Calculated properties

formula; space group; functional; average volume per atom [Å³/atom]; experiment
BaZnSb2; P4/nmm; r²SCAN+rVV10; 29.7; -
merwinite (tricalcium magnesium disilicate); -; DFT-r2SCAN; 11.7; volume 11.68 Å³/atom (diffraction)
MnAl3; Cmcm; DFT-r2SCAN; 15.2; -
Zr8O2N; P-3m1; r²SCAN+rVV10; 18.4; -
Mn3C2; R-3c; DFT-r2SCAN; 9.5; -
Ag4ZrTe4; P2/m; r²SCAN+rVV10; 26.5; -
Na2HgO2; I4/mmm; r²SCAN+rVV10; 14.9; volume 15.49 Å³/atom (diffraction)
MgPd8Zn2; C2/m; DFT-r2SCAN; 14.7; -